DFT results

Calculations on stishovite (silica) [P4₂/mnm, No. 136] with r²SCAN+D3(BJ)-ATM yield a G_VRH of 229.1 GPa, a Hill-averaged Young's modulus of 553.4 GPa, a C11 of 460.3 GPa, a C12 of 211.2 GPa and a C13 of 197.1 GPa. When SiO2 (P42/mnm) is measured, the shear modulus is 220 GPa (ultrasonic sound velocities), the Young's modulus is 536.2 GPa (stishovite), the C11 is 453 GPa (stishovite (rutile structure), 298 K), the C12 is 211 GPa (stishovite (rutile structure), 298 K) and the C13 is 203 GPa (stishovite (rutile structure), 298 K).
With GGA-PBEsol, we obtain for monoclinic Y₂HfTiO₇ [Cm, No. 8] a calculated energy band gap of 4.21 eV.